{"formula": "MnBO3", "sg": "C2/c", "xc": "r2SCAN+U", "mean on site force constant (Mn) [N/m]": 300, "mean on site force constant (B) [N/m]": 594, "mean on site force constant (O) [N/m]": 334}
{"formula": "Ca1 Mo2 O8 Sr1", "sg": "I-4m2", "xc": "DFT-r2SCAN", "largest shear thickness coupling k2 [%]": 0.2, "largest clamped film e31f [C/m²]": 0.08, "largest harvesting figure [GPa]": 0.1}
{"formula": "B1 O3 Sb1", "sg": "Cc", "xc": "r2SCAN+rVV10 and r2SCAN", "strongest Raman line [cm-1]": 354, "strongest Raman line percent of area": 32, "strongest Raman line efficiency [×10⁻⁹ per cm per sr]": 170, "total Raman efficiency [×10⁻⁹ per cm per sr]": 520, "mean electronic permittivity": 3.58}
{"formula": "O4 Sb1 Ta1", "sg": "Pnna", "xc": "DFT-r2SCAN", "volume [Å³ per atom]": 14, "observed": "volume 13.37 Å³/atom (diffraction)"}
{"formula": "NaTaN2", "sg": "R-3m", "case": "electrons", "xc": "HSE06 + SOC", "Seebeck coefficient at 300 K (doping 1e+18 per cm³) [μV/K]": -559, "Seebeck coefficient at 300 K (doping 1e+19 per cm³) [μV/K]": -362, "Seebeck coefficient at 300 K (doping 1e+20 per cm³) [μV/K]": -177, "Seebeck coefficient at 300 K (doping 1e+21 per cm³) [μV/K]": -57}
{"formula": "B2 K2 S7", "sg": "C2/c", "case": "for T = 300 K", "xc": "DFT-r2SCAN", "median speed (heat carriers along the best direction) [km/s]": 2.1, "median lifetime (heat carriers along the best direction) [ps]": 4.2}
{"formula": "P1 S2 Sc1 Se2", "sg": "P-1", "xc": "r2SCAN+rVV10", "isochoric specific heat at 298 K [J/(g K)]": 0.442}
{"formula": "Ba2InAlTe5", "sg": "Cmc21", "case": "at 300 K", "xc": "r2SCAN+rVV10", "cubic forces at classical thermal displacements percent of harmonic": 22, "four phonon percent of heat carrying phonons scattering": 13, "tunnelling percent of conductivity": 23}
{"formula": "β1-Cu3Al", "sg": "Fm-3m", "xc": "DFT-r2SCAN", "electron phonon coupling lambda": 0.30, "three lowest branches share of lambda [%]": 58, "superconducting temperature [K]": 0.00, "superconducting temperature anisotropic [K]": 0.00, "Sommerfeld coefficient with phonon enhancement [mJ/(K² mol of formula units)]": 3.1, "states of both spins at Fermi level [per eV per atom]": 0.26}
{"formula": "B2 F2 O3 Sn1", "sg": "P31m", "xc": "DFT-r2SCAN", "energy above hull [meV/atom]": 0.0, "cohesive energy [eV/atom]": 5.76, "density [g/cm³]": 4.46, "formation energy with spin-orbit coupling [eV/atom]": -2.513}
{"formula": "Ga2 Mg2 S5", "sg": "P-3m1", "case": "hole transport", "xc": "r2SCAN + SOC", "highest power factor over relaxation time (300 K) [×10¹⁰ W/(m K² s)]": 9.1, "highest power factor over relaxation time (600 K) [×10¹⁰ W/(m K² s)]": 20, "highest power factor over relaxation time (900 K) [×10¹⁰ W/(m K² s)]": 32}
{"formula": "tin(II) bromide", "sg": "Pnma", "xc": "r2SCAN+rVV10", "vibrational free energy (50 K) [meV/atom]": 14, "vibrational free energy (100 K) [meV/atom]": 5, "vibrational free energy (200 K) [meV/atom]": -29, "vibrational free energy (298 K) [meV/atom]": -74, "vibrational free energy (600 K) [meV/atom]": -259, "vibrational free energy (1000 K) [meV/atom]": -564}